Q: What does PET-OMat-S (machine-learned potential) give for Mg2Cd4SeTe5 in P3m1 (remark: without LO-TO splitting)?
A: The highest optical phonon frequency at Γ is 285 cm-1.

Task: estimate the PET-OMAD-S (machine-learned potential) result for rhombohedral Mg₂Zn₃Al intermetallic in R3̄m, No. 166 (remark: without LO-TO splitting).
Answer: highest optical phonon frequency at Γ 353 cm-1

Task: estimate the hybrid DFT (HSE06) result for MgLa2TlN in P4/mmm (remark: without LO-TO splitting).
Answer: highest optical phonon frequency at Γ 338 cm-1

Q: What does DFT (r2SCAN) give for rhombohedral PbB₂SnO₆ in R3̄, No. 148 (uniaxial strain ∥ [0001]: +3%) (remark: without LO-TO splitting)?
A: The highest optical phonon frequency at Γ is 1232 cm-1.

Q: What does PET-OMAD-S (machine-learned potential) give for TaNbCo4Al6 in I4/mmm (+0.5% biaxial strain in the (100) plane) (remark: without LO-TO splitting)?
A: The highest optical phonon frequency at Γ is 385 cm-1.

In experiments on unstrained GeO2 (rutile-type, P42/mnm), the highest zone-centre phonon is 873 cm⁻¹ (300 K, micro-Raman spectroscopy).
Task: estimate the DFT (r2SCAN) result for rutile germanium dioxide (+2% strain along [110], no Poisson relaxation) (remark: without LO-TO splitting).
Answer: highest optical phonon frequency at Γ 834 cm-1

Q: What does MACE-MPA-0 (machine-learned potential) give for rhombohedral Ag₃AuO₂ (silver gold oxide) in R3̄m, No. 166 (remark: without LO-TO splitting)?
A: The highest optical phonon frequency at Γ is 487 cm-1.

Task: estimate the DFT-PBEsol result for tetragonal ordered ZnSn₀.₅Ge₀.₅N₂ in I4̄, No. 82 (uniaxial strain ∥ [001]: -1%) (remark: without LO-TO splitting).
Answer: highest optical phonon frequency at Γ 699 cm-1

Q: What does PET-OMAD-S (machine-learned potential) give for tetragonal ordered Nb₀.₅Ta₀.₅C in P4mm, No. 99 (remark: without LO-TO splitting)?
A: The highest optical phonon frequency at Γ is 638 cm-1.

Task: estimate the DFT-PBEsol result for Cd2Si2P3Bi in C2 (remark: without LO-TO splitting).
Answer: highest optical phonon frequency at Γ 459 cm-1

Task: estimate the PBEsol+D3 result for wurtzite CdSe in P63mc (+2% biaxial strain in the (10-10) plane) (remark: without LO-TO splitting).
Answer: highest optical phonon frequency at Γ 189 cm-1

Q: What does hybrid DFT (HSE06) give for ZrIrPtNi in Pmmm (remark: without LO-TO splitting)?
A: The highest optical phonon frequency at Γ is 222 cm-1.

Q: What does hybrid DFT (HSE06) give for InGaS2Se in Cm (remark: without LO-TO splitting)?
A: The highest optical phonon frequency at Γ is 330 cm-1.

When unstrained InNbO4 (P2/c) is measured, the highest zone-centre phonon is 817 cm⁻¹ (powder, Raman spectroscopy).
Task: estimate the hybrid DFT (HSE06) result for monoclinic indium niobate (under +3% shear between [100] and [010]) (remark: without LO-TO splitting).
Answer: highest optical phonon frequency at Γ 827 cm-1

Task: estimate the r2SCAN+D3(BJ) result for monoclinic Bi₂OSe₂ in C2/m, No. 12 (lattice fixed to that of Bi₂OS₂) (remark: without LO-TO splitting).
Answer: highest optical phonon frequency at Γ 566 cm-1

Q: What does DFT (r2SCAN) give for orthorhombic Ca₂TiO₄ (calcium titanium oxide) in Pbam, No. 55 (remark: without LO-TO splitting)?
A: The highest optical phonon frequency at Γ is 682 cm-1.